First-principles data

formula; space group; system; functional; remark; result; measured
Li16Cu5Al11; I-43m, No. 217; -; r2SCAN; -; formation enthalpy -0.20 eV atom⁻¹; -
AcHO; Pnma, No. 62; (001) face; r2SCAN; -; specific surface energy 0.86 J/m^2; -
CrB4; Pnnm, No. 58; -; r2SCAN; -; cell volume per atom 7.3 A^3/atom; CrB4 (Immm): volume 7.48 Å³/atom (293 K, diffraction)
MgAg3Ga2; Pmmn, No. 59; -; r2SCAN; -; "density ρ 7.88 g/cc; signed distance to the hull of all other phases (positive above) 19 meV atom⁻¹; cohesive energy of the solid 2.73 eV atom⁻¹; DOS at EF 0.26 per eV per atom"; -
NaCaTiTaO6; P21; -; r2SCAN; -; cell volume per atom 11.5 A^3/atom; -
YTh2N3; P-3m1, No. 164; -; r2SCAN; -; magnetic moment 0.00 μB per atom; -
Sc8Co7Rh; Pm-3m, No. 221; -; LDA; -; formation enthalpy -0.49 eV atom⁻¹; -
LaSmTa2O8; C2, No. 5; -; HSE06; 4f levels left out; calculated band-gap energy 5.69 eV; -
Sc4NbP5; I4/mmm, No. 139; -; r2SCAN; -; incompressibility 115 GPa; -
HfTi2O6; Pbcn; (011) surface; r2SCAN; -; specific surface energy 1.21 J/m^2; -
OsIrAl2; Fm-3m, No. 225; (110) face; r2SCAN; -; WF 4.98 eV; -
NaYMgF6; P3, No. 143; -; r2SCAN; -; formation enthalpy -3.89 eV atom⁻¹; -
alpha-RuP4; P21/c, No. 14; (10-2) face; r2SCAN; -; specific surface energy 1.37 J/m^2; -
LiF; P63/mmc, No. 194; -; a symmetry test for piezoelectricity; -; "maximum energy harvesting figure of merit e31,f²/ε 0.0 GPa; hydrostatic piezoelectric coefficient dh 0.0 pC/N; max. piezoelectric shear coefficient d_shear 0.0 pC/N; largest squared coupling factor of the thickness-shear mode 0.0 %"; -
W3IrB3; Cmcm, No. 63; -; r2SCAN; -; cell volume per atom 11.1 A^3/atom; -
Nowotny–Juza LiMgAs; -; -; HSE06; -; formation enthalpy -0.85 eV atom⁻¹; -
ScP3O9; Cc, No. 9; -; r2SCAN; -; maximum directional lattice thermal conductivity at room temperature from the Boltzmann transport equation with r2SCAN 1.78 W m⁻¹ K⁻¹; -
Hf2Zr2CuHg; P4/mmm; (001) surface; r2SCAN; -; specific surface energy 1.34 J/m^2; -
Cs2ScP2O6ClF2; P-3m1; -; r2SCAN; -; formation enthalpy -2.86 eV atom⁻¹; -
double perovskite Sr2AlTaO6; Fm-3m, No. 225; -; r2SCAN; -; cell volume per atom 11.8 A^3/atom; -
ThCoSb; F-43m, No. 216; temperature: 300, mass of: Co, mass: 30.0; Boltzmann equation in r2SCAN, with Co's mass set to 30; -; "directionally averaged κL at room temperature from the r2SCAN phonon BTE with one element's mass altered 5.60 W m⁻¹ K⁻¹; largest eigenvalue of κ_lat (r2SCAN, phonon BTE, T = 300 K, one element's mass altered) 5.60 W m⁻¹ K⁻¹; κ_lat along the lowest-conductivity axis (T = 300 K, BTE, r²SCAN, mass of one atomic species changed) 5.60 W m⁻¹ K⁻¹; ratio of maximum to minimum directional lattice thermal conductivity at room temperature from the Boltzmann transport equation with r2SCAN and an altered atomic mass for one element 1.00; κ_lat (avg., isotopically pure, 300 K, r2SCAN-BTE, mass of one element modified) 5.61 W m⁻¹ K⁻¹; mean relative phonon linewidth at room temperature (BTE, r2SCAN, one element's mass changed) 3.90 %"; -
Bi4CuSnIr7Se11; R3; (10-11) surface; r2SCAN+rVV10; may be polar; specific surface energy 1.32 J/m^2; -
Ca2TaNbN4; P2/m, No. 10; (10-1) face; r2SCAN; -; specific surface energy 1.01 J/m^2; -
CuAu2TaTe2Se2; Cmm2, No. 35; temperature: 300; Boltzmann equation in PET-MAD, on a structure that the potential relaxed and DFT didn't; -; "average κL at room temperature (MLIP, BTE) 1.56 W m⁻¹ K⁻¹; lattice contribution to the thermal conductivity at room temperature, maximum over all directions (Boltzmann transport, machine-learnt potential) 1.67 W m⁻¹ K⁻¹; κL along the lowest-κ direction at room temperature (MLIP, BTE) 1.46 W m⁻¹ K⁻¹; anisotropy factor κ_lat(max)/κ_lat(min) at room temperature from the BTE with MLIP force constants 1.14; isotopically pure mean κL at room temperature (MLIP, BTE) 1.57 W m⁻¹ K⁻¹; MLIP-predicted mean relative line width of the phonon modes at room temperature from the Peierls-Boltzmann equation 3.94 %"; -
LiTlFe4O8; F-43m; temperature: 300, grain: 50; Boltzmann equation in r2SCAN+U; without scattering by spins; "Tr(κph)/3 at room temperature from the phonon Boltzmann equation at the r2SCAN+U level 6.82 W m⁻¹ K⁻¹; lattice thermal conductivity along the least conductive direction at room temperature (BTE, r2SCAN+U) 6.82 W m⁻¹ K⁻¹; κL,max/κL,min at room temperature from the r²SCAN+U phonon BTE 1.00; mean phonon thermal conductivity κph at room temperature and 50 nm grain size calculated using r2SCAN with a Hubbard U correction 3.6 W m⁻¹ K⁻¹"; -
NiCu2Zn; I4/mmm, No. 139; -; r2SCAN; -; magnetic moment 0.00 μB per atom; -
TiNb3O6; P6322; gap: own, wavelength: 365, period: 100, width: 30, height: 150; r2SCAN with the gap of VASP's r2SCAN, with independent particles; -; "365 nm refractive index (RI) of the film 2.73; film k at 365 nm 1.45"; -
Sc2Ta2C3N; R-3m, No. 166; (01-18) face; r2SCAN; -; specific surface energy 1.58 J/m^2; -
AgGeSbSe3; P21/c, No. 14; -; r2SCAN; -; incompressibility 12 GPa; -
AuSiAs; R3m, No. 160; (11-23) face; r2SCAN; -; specific surface energy 0.75 J/m^2; -
Ag3Cd3Ga11Te20; R3; -; Boltzmann equation in r2SCAN+rVV10; -; "off-diagonal share of the phonon thermal conductivity at room temperature (r2SCAN including dispersion interactions) 11 %; ratio of maximum to minimum directional lattice thermal conductivity at room temperature from the Boltzmann transport equation with the r2SCAN functional 1.07; smallest principal value of the lattice thermal conductivity tensor at room temperature from the Boltzmann transport equation with r²SCAN 0.93 W m⁻¹ K⁻¹; r2SCAN+vdW average phonon linewidth-to-frequency ratio at room temperature 2.4 %; average lattice thermal conductivity at room temperature from the Boltzmann transport equation with r2SCAN 0.95 W m⁻¹ K⁻¹"; -
Sm3Os; Pnma, No. 62; -; linear response in r2SCAN; -; e-ph coupling parameter λ from the r²SCAN meta-GGA 0.46; -